DFT results

According to PBEsol, monoclinic La4C4SO3 [No. 8] (remark: doubtful: the cell and its end members may not have kept one structure) has an energy of mixing ΔE_mix (reference states: LaCO and LaCS, both in space group C2/m) of 96.13 meV per atom.
At the evGW0@r2SCAN level, tetragonal MgZn2S3 [No. 119] ([001]–[110] shear strain: +1.5%) shows a calculated band-gap energy of 4.14 eV.
According to PET-OMAD-S (machine-learned potential), cubic aluminium nitride [No. 216] ([001]–[110] shear strain: +1.2%) (remark: without LO-TO splitting) has a maximum zone-center phonon frequency (no LO-TO splitting) of 650 cm-1. Measurements on AlN (F-43m) find a highest zone-centre phonon of 646 cm⁻¹ (film, infrared spectroscopic ellipsometry).
At the r2SCAN+D3(BJ) level, CO2 [R-3m] (at 1.5 GPa) shows a calculated band-gap energy of 7.46 eV.
According to PBEsol, BeCd3Se2Te2 [C2] has a speed of sound (longitudinal, polycrystalline) of 3.663 km s⁻¹, a S-wave velocity of the polycrystalline material of 1.844 km s⁻¹ and a Debye temperature (elastic) of 203.8 K.
At the r2SCAN level, Cd3In2GaP3Se3 [Cm] shows an electron effective mass m* of 0.08 mₑ.
According to PBEsol, AlB2N2P [I-4m2] (-1.5% uniaxial strain along [110]) (remark: doubtful) has a c-axis κ_lat at 300 K of 62.28 W m-1 K-1.
At the OFR2 level, trigonal HfTiN2 [No. 164] shows a N(E) within ~0.2 eV of EF of 0.330 states/eV per atom.